First-principles data

GLLB-SC predicts that Sc2InN3 in C2/m has a calculated band gap of 2.6 eV.
As measured, unstrained BP (F-43m) has a volume of 11.68 Å³/atom (diffraction). GFN1-xTB (tight binding) gives cubic BP (uniaxial strain ε = -2% along [110]) a volume per atom of 12 Å3/atom.
DFT (LDA) predicts that TiScN2 in Pmmn (uniaxial strain ε = -2% along [010]) has a density of states N(E) averaged over approximately EF ± 0.2 eV of 0.291 states/eV per atom.
DFT-PBE gives an isolated sheet of Ga5In3Se8 (biaxial in-plane strain ε = +2%) an E_vac − E_VBM of 5.7 eV.
When MgS (Fm-3m) is measured, the formation enthalpy is -346 kJ/mol (298.15 K). PET-OMAD-S (machine-learned potential) gives MgS in F-43m a formation energy of -1.4 eV atom⁻¹.
SevenNet-0 (machine-learned potential) predicts that Sn2GeSiO8 in C2 (biaxially strained by -0.75% in the (100) plane) has a volume per atom of 17 Å3/atom.
DFT-PBEsol predicts that VAlCr2Se6 in R3 has a volume per atom of 19 Å3/atom.
DFT-PBE gives NiAuZn2Ge2 in R3m a density of states N(E) averaged over approximately EF ± 0.2 eV of 0.375 states/eV per atom.